Measurements on In0.5Ga0.5N (alloy, wurtzite, P63mc) find a band gap of 1.75 eV (film, 295 K, optical absorption).
Task: estimate the r²SCAN0 result for tetragonal ordered In0.5Ga0.5N in I-42d (+0.5% biaxial strain in the (001) plane).
Answer: calculated Eg 2.33 eV

Q: What does LDA (VWN) give for rhombohedral Au2Cu3 in R-3m?
A: The electronic density of states near the Fermi level (within about 0.2 eV) is 0.306 states/eV per atom.

Q: What does DFT (PBEsol) give for chalcopyrite AgAlSe2 in I-42d (+1% uniaxial strain along [001])?
A: The lowest zone-center optical phonon frequency (negative if imaginary) is 26.07 cm^-1.

Task: estimate the PET-OMAD-S (machine-learned potential) result for monoclinic Ta3TiC2 in Pm (remark: doubtful: the cell is unstable against strain in DFT).
Answer: arithmetic mean of the Voigt and Reuss shear moduli 109.5 GPa, E_VRH 279.3 GPa, polycrystalline Poisson's ratio ν (Hill average) 0.276, longitudinal wave speed cL in a polycrystal 5.272 km/s, isotropic aggregate VS 2.934 km/s and ΘD (elastic) 409.8 K

Task: estimate the hybrid DFT (HSE06) result for tetragonal Rb2CdZrO4 in I-4.
Answer: calculated Eg^dir 4.473 eV

Task: estimate the PBEsol+DMFT result for tetragonal MgNbRh2 in P4/mmm.
Answer: largest long-lived d-shell local moment in the paramagnetic state 0.165 μ_B, highest instantaneous on-site magnetic moment of the d electrons 1.724 μ_B and quasiparticle mass enhancement 1.143

Q: What does hybrid DFT (HSE06) give for hexagonal Ni3Pb in P63/mmc?
A: The compression modulus is 160 GPa.

Q: What does DFT (r2SCAN) give for tetragonal Na2Ba2BiSb in P-4m2?
A: The average volume per atom is 42.4 Å³ per atom.

Q: What does HSE12s give for Ga2AlAs3 in P3m1 (at 1 GPa)?
A: The calculated Eg is 1.89 eV.

Q: What does DFT-LDA give for orthorhombic Rh5Sn in Cmmm?
A: The average volume per atom is 14.1 Å³ per atom.

Task: estimate the r²SCAN-L result for SrMg2Sn2 in I4/mmm (+1.2% uniaxial strain along [110]).
Answer: electronic density of states near the Fermi level (within about 0.2 eV) 0.301 states/eV per atom, E(ε) − E(0) 0.636 meV/atom and tension-positive uniaxial stress 0.524 GPa

Q: What does hybrid DFT (HSE06) give for tetragonal ordered Ba4GeAs0.5P0.5 in I4/mmm?
A: The compression modulus is 26 GPa.